First-principles data

1. Rb<sub>2</sub>SeI<sub>4</sub> (I4/mmm), fixed K<sub>2</sub>SeI<sub>4</sub> cell: DFT-HSE06 (remark: without LO-TO splitting) top optical phonon 141 cm⁻¹
2. WO<sub>2</sub> (Fm-3m), under an applied pressure of 15 GPa: DFT-PBEsol volume 9.4 Å³ per atom [lab value: WO2 (P21/c) at ambient pressure: volume = 11.09 Å³/atom (diffraction)]
3. Ca<sub>2</sub>Ag<sub>3</sub> (P-3m1): DFT-PBEsol volume 25.4 Å³ per atom
4. In<sub>2</sub>Se<sub>3</sub> (Cm): r²SCAN+D3(BJ)-ATM volume 26.3 Å³ per atom [lab value: In2Se3 (R-3m): volume = 27.85 Å³/atom (diffraction)]
5. Pd3Cu2Ge (Cmmm), -3% uniaxial strain along [010]: DFT-HSE06 lowest optical phonon at the zone centre (negative if imaginary) 87.13 cm⁻¹
6. ordered NbAs<sub>0.5</sub>P<sub>0.5</sub> (Pc): DFT-r2SCAN shear modulus (Hill average) 106.0 GPa, Young's modulus (Hill average) 266.7 GPa, highest zone-centre vibration of the computed cell 365.6 cm⁻¹, energy of mixing from NbAs and NbP in the I41md structure 17.61 meV/atom, Poisson's ratio (Hill average) 0.258, longitudinal speed of sound in a polycrystal 6.700 km/s
7. HgZnSeS (Cc): PET-OMAD-S (machine-learned potential) shear modulus (Hill average) 21.79 GPa, Young's modulus (Hill average) 58.44 GPa, highest zone-centre vibration of the computed cell 305.8 cm⁻¹, energy of mixing from HgZnS2 and HgZnSe2 in the I-42d structure 3.477 meV/atom, Poisson's ratio (Hill average) 0.341, longitudinal speed of sound in a polycrystal 3.686 km/s
8. Li2TlGaTe4 (I-4): PBEsol+D3(BJ) volume 29.8 Å³ per atom
9. SrZrO<sub>2</sub>S (P4mm): DFT-PBEsol lowest optical phonon at the zone centre (negative if imaginary) 141.7 cm⁻¹, mean electronic relative permittivity 4.950, long-wavelength refractive index (mean over directions) 2.225, birefringence (extraordinary less ordinary index) 0.140
10. Ni<sub>5</sub>Al<sub>3</sub> (Cmmm): DFT-PBEsol volume 11.3 Å³ per atom
11. YNi<sub>3</sub>Al<sub>2</sub> (Cmmm): LAK (remark: doubtful: it includes the strain energy of another functional's geometry) energy of formation -0.52 eV per atom
12. KRbLi<sub>2</sub>Cd<sub>2</sub>O<sub>4</sub> (Cm): DFT-r2SCAN mean distance from Rb to its 9 nearest neighbours 2.899 Å, mean distance from K to its 9 nearest neighbours 2.889 Å